{"compound": "ordered Hf0.5Zr0.5S2", "system": "nanosheet", "method": "DFT (LDA)", "ionization energy [eV]": 6.60}
{"compound": "Bi2Os2O7 pyrochlore", "method": "WC", "theoretical band gap [eV]": 0.00}
{"compound": "As2 Ga3 Sb1", "space_group": "No. 119", "system": "at the lattice parameters of In3As2Sb", "method": "PBE0", "remark": "doubtful: the run may have ended in a false, metastable or unconverged electronic or spin state", "theoretical band gap [eV]": 0.30}
{"compound": "ordered Sn1.5Ge0.5C", "space_group": "No. 44", "method": "PET-MAD-S 1.6 (machine-learned potential)", "volume [Å³/atom]": 21.5}
{"compound": "Ru4BiP", "space_group": "P4mm", "method": "DFT (r2SCAN)", "formation energy [eV/atom]": 0.21}
{"compound": "Pb2TiSnO6", "space_group": "I4mm", "system": "+1.5% biaxial strain in the (001) plane", "method": "DFT (r2SCAN)", "mean electron effective mass [m_e]": 0.70}
{"compound": "ordered Sn0.25Si0.75C", "space_group": "No. 215", "method": "PBE0@PBE", "theoretical smallest direct gap [eV]": 3.155}
{"compound": "TiNi4As2", "space_group": "P42/mnm", "system": "-1.5% uniaxial strain along [110]", "method": "DFT-PBE", "volume [Å³/atom]": 13.0}
{"compound": "Nb4 S15 Ta2", "space_group": "No. 8", "method": "SevenNet-l3i5 (machine-learned potential)", "shear modulus (Hill average) [GPa]": 18.83, "Young's modulus (Hill average) [GPa]": 48.25, "Poisson's ratio (Hill average)": 0.281, "longitudinal speed of sound in a polycrystal [km/s]": 3.871, "transverse speed of sound in a polycrystal [km/s]": 2.137, "elastic Debye temperature [K]": 248.3}
{"compound": "O4 Se1 Sn1", "space_group": "No. 62", "method": "MACE-MPA-0 (machine-learned potential)", "remark": "without LO-TO splitting", "highest zone-center phonon frequency [cm-1]": 843}
{"compound": "S2 W1", "system": "nanosheet, -1% equibiaxial in-plane strain", "method": "DFT-PBE", "ionization energy [eV]": 5.64}
{"compound": "O2 Tc1", "space_group": "No. 136", "method": "DFT-PBE", "density of states within about 0.2 eV of the Fermi level [states/eV per atom]": 0.649, "energy relative to the P21/c structure [meV/atom]": 49.28}
{"compound": "S1 Zn1", "space_group": "No. 194", "method": "PET-MAD-S 1.6 (machine-learned potential)", "energy relative to the P63mc (form 1) structure [meV/atom]": 326.3}
{"compound": "Fe4 Mn3 O12 Y1", "space_group": "No. 71", "method": "PBE+U", "largest spin moment on one atom [μB]": 4.270}
{"compound": "ordered PbGe0.5Sn0.5", "space_group": "No. 187", "method": "DFT-PBEsol", "formation energy [eV/atom]": 0.25}
{"compound": "wurtzite CdO", "space_group": "P63mc", "lab value": "CdO (rocksalt, Fm-3m): highest zone-centre phonon = 262 cm⁻¹ (infrared measurements)", "method": "MACE-MPA-0 (machine-learned potential)", "remark": "without LO-TO splitting", "highest zone-center phonon frequency [cm-1]": 422}
{"compound": "Al1 Bi2 O6 Sc1", "space_group": "No. 146", "system": "under biaxial strain of +1% in the (0001) plane", "method": "DFT-PBEsol", "mean electron effective mass [m_e]": 0.57}
{"compound": "WMoIrPt", "space_group": "Pmm2", "system": "-2% uniaxial strain along [001]", "method": "SCAN", "remark": "doubtful", "energy relative to the unstrained cell [meV/atom]": 10.56}
{"compound": "O4 Ti1 V1", "space_group": "No. 65", "method": "PBE+U", "largest spin moment on one atom [μB]": 0.980}
{"compound": "ordered Ga0.5Al0.5As", "space_group": "No. 156", "method": "HSEsol", "theoretical smallest direct gap [eV]": 1.646}
{"compound": "antiperovskite Mn3PdN", "space_group": "Pm-3m", "method": "DFT (r2SCAN)", "remark": "not the ground state", "density of states within about 0.2 eV of the Fermi level [states/eV per atom]": 0.629, "spin polarisation near the Fermi level [%]": -67.05, "largest spin moment on one atom [μB]": 3.706}
{"compound": "Ca2 Ga1 O6 Os1", "space_group": "No. 225", "method": "DFT-PBEsol", "remark": "not the ground state", "elastic constant C44 [GPa]": 71.06, "largest spin moment on one atom [μB]": 1.066, "Poisson's ratio (Hill average)": 0.302, "longitudinal speed of sound in a polycrystal [km/s]": 6.731, "transverse speed of sound in a polycrystal [km/s]": 3.584, "elastic Debye temperature [K]": 529.3}
{"compound": "Ge5 O6 Sn1", "system": "nanosheet", "method": "HSE06@PBE", "remark": "doubtful", "ionization energy [eV]": 6.13}
{"compound": "In4 Ni4 Y3", "space_group": "No. 71", "method": "DFT-PBE", "lattice constant a [Å]": 4.537, "lattice constant b [Å]": 6.818, "lattice constant c [Å]": 14.34}
{"compound": "C4 Nb1 Ta1 V2", "space_group": "No. 12", "method": "PET-OMat-S (machine-learned potential)", "formation energy [eV/atom]": -0.49}
{"compound": "HfTi5N6", "space_group": "C2/m", "system": "+1.6% biaxial strain in the (010) plane", "method": "RPBE", "volume [Å³/atom]": 10.5}
{"compound": "hcp Fe", "method": "DFT-PBE", "remark": "without LO-TO splitting", "highest zone-center phonon frequency [cm-1]": 317}
{"compound": "Co1 H3 Sn1", "space_group": "No. 63", "system": "-1.5% strain applied along the [001] axis", "method": "DFT (LDA)", "theoretical band gap [eV]": 0.00}
{"compound": "α-GeTe", "lab value": "formation enthalpy = -49.5 kJ/mol, or -0.2565 eV/atom (powder, 298 K)", "method": "PET-OMAD-S (machine-learned potential)", "formation energy [eV/atom]": -0.10}
{"compound": "Br1 H5 Rb2 Sn2", "space_group": "No. 123", "system": "external pressure of 3 GPa", "method": "PET-OMAD-S (machine-learned potential)", "volume [Å³/atom]": 18.6}
{"compound": "In3 Pt2 Zn1", "space_group": "No. 160", "system": "at the lattice parameters of MgPt2In3", "method": "DFT-PBE", "mean distance to the nearest neighbour [Å]": 2.737, "mean distance from the Zn site to its 4 nearest neighbours [Å]": 2.773}
{"compound": "B1 LiH", "system": "+2% equibiaxial strain in (001), other strain components zero", "method": "GW (G0W0 from PBE)", "theoretical smallest direct gap [eV]": 4.830}